Simulation summary

Task: estimate the MACE-MPA-0+D3(BJ) (machine-learned potential) result for ordered InSb0.75P0.25 in No. 215 (-0.75% uniaxial strain along [110]).
Answer: cell volume per atom 32.2 Å³/atom

Task: estimate the MACE-MPA-0 (machine-learned potential) result for Al2O2Te in No. 139.
Answer: ΔE_f -1.86 eV atom⁻¹

Task: estimate the SevenNet-l3i5 (machine-learned potential) result for Sc4PO4Cl in C2/m.
Answer: cell volume per atom 16.5 Å³/atom

Q: What does PBEsol give for Sn2Si3C4Ge in No. 160?
A: The density of states N(E) averaged over approximately E_F ± 0.2 eV is 0.106 states/eV per atom.

Task: estimate the r²SCAN result for LaYSc2O6 in No. 164.
Answer: ΔE_f -3.82 eV atom⁻¹

Task: estimate the r²SCAN result for dhcp Pd.
Answer: density of states N(E) averaged over approximately E_F ± 0.2 eV 2.145 states/eV per atom, mean Fermi velocity ⟨v_F⟩ 2.372 10⁵ m/s and relative energy vs. the I4/mmm polymorph -19.02 meV atom⁻¹

Q: What does PET-OMat-S+D3(BJ) (machine-learned potential) give for Sb6SeTe8 in No. 8?
A: The cell volume per atom is 31.1 Å³/atom.

Task: estimate the MACE-MPA-0 (machine-learned potential) result for ordered RuGe0.5Si0.5 in No. 4 (+4.5% uniaxial strain along [100], other dimensions held).
Answer: E_strain 18.54 meV atom⁻¹ and uniaxial stress (tension positive) 8.884 GPa

Task: estimate the HSE06@PBE result for B6N5P in Cm.
Answer: computed minimum direct band gap 3.093 eV

Task: estimate the PET-OMAD-S (machine-learned potential) result for InAl2As3 in No. 119.
Answer: bulk modulus B_0 63 GPa

Task: estimate the PBE+D3(BJ) result for NiClI in No. 160 (at 1 GPa).
Answer: maximum atom-resolved spin moment 1.302 μ_B

Q: What does SevenNet-0 (machine-learned potential) give for PdNiPb in No. 129?
A: The C11 is 134.8 GPa, the C12 is 98.31 GPa, the C13 is 105.1 GPa, the C33 is 197.5 GPa and the C44 is -16.22 GPa.

Task: estimate the PET-MAD-S 1.6+D3(BJ) (machine-learned potential) result for K2SiF6 in No. 225 (-1% biaxial strain in the (111) plane).
Answer: E_strain 0.567 meV atom⁻¹ and average in-plane stress (σ_xx + σ_yy)/2 (tensile > 0) -0.609 GPa

Task: estimate the PBEsol result for CoPd2NiGe4 in No. 6 (-1.5% biaxial strain in the (001) plane, other dimensions held).
Answer: density of states N(E) averaged over approximately E_F ± 0.2 eV 0.298 states/eV per atom, E_strain 7.548 meV atom⁻¹ and average in-plane stress (σ_xx + σ_yy)/2 (tensile > 0) -5.830 GPa

Task: estimate the PBE result for CoSi in No. 225.
Answer: cell volume per atom 12.6 Å³/atom

Q: What does PBE give for Ga5P2Bi3 in Imm2 (-3% biaxial strain in the (100) plane)?
A: The unit-cell edge length a is 4.354 Å, the b-axis lattice constant is 20.99 Å, the c lattice constant is 5.846 Å, the ρ is 6.449 g/cm^3, the average nearest-neighbor distance is 2.498 Å and the minimum distance from Bi to its nearest neighbors is 2.686 Å.

Task: estimate the CHGNet 0.3.0 (machine-learned potential) result for Y2Sc2AlIn3N8 in No. 3 (-0.75% uniaxial strain along [001]).
Answer: cell volume per atom 12.8 Å³/atom

Task: estimate the PBEsol result for wurtzite SiC (-1% uniaxial strain along [11-20]) (remark: without LO-TO splitting).
Answer: highest-frequency Γ mode without LO–TO splitting 829 cm^-1
Measurements on unstrained SiC (3C (zinc blende), F-43m) find a highest zone-centre phonon of 797.5 cm⁻¹ (292 K, FTIR reflectance).

Task: estimate the PBEsol result for Ge in P43212.
Answer: ρ 5.925 g/cm^3, average nearest-neighbor distance 2.482 Å, unit-cell edge length a 5.928 Å, c lattice constant 6.951 Å and minimum pair distance r_min around Ge sites 2.482 Å
Measurements on it find a density of 5880 kg/m³ (γ, tP12, metastable, decompressed from high pressure) and a = 5.93, c = 6.98 Å (γ-Ge, tetragonal, decompressed from β-Ge).

Q: What does PET-MAD-S 1.6 (machine-learned potential) give for Cd6Se5Te in Cm (-1.6% biaxial strain in the (100) plane)?
A: The E_strain is 3.038 meV atom⁻¹ and the average in-plane stress (σ_xx + σ_yy)/2 (tensile > 0) is -1.031 GPa.

Q: What does PBEsol give for Li2Cd5 in No. 127?
A: The computed electronic band gap is 0.00 eV.

Q: What does PBEsol give for ordered Zr0.5Ti0.5N in No. 187?
A: The ΔE_f is -1.53 eV atom⁻¹.

Q: What does PBE give for MoRu2Al in No. 225?
A: The C44 is 108.5 GPa, the VRH Poisson's ratio is 0.348, the polycrystalline longitudinal sound velocity is 6.131 km s⁻¹, the transverse acoustic velocity v_T in polycrystalline form is 2.962 km s⁻¹ and the Θ_D (elastic) is 408.5 K.

Task: estimate the r²SCAN result for PdHgP4 in Pc.
Answer: hole conductivity effective mass (directional harmonic mean) 0.756 m_e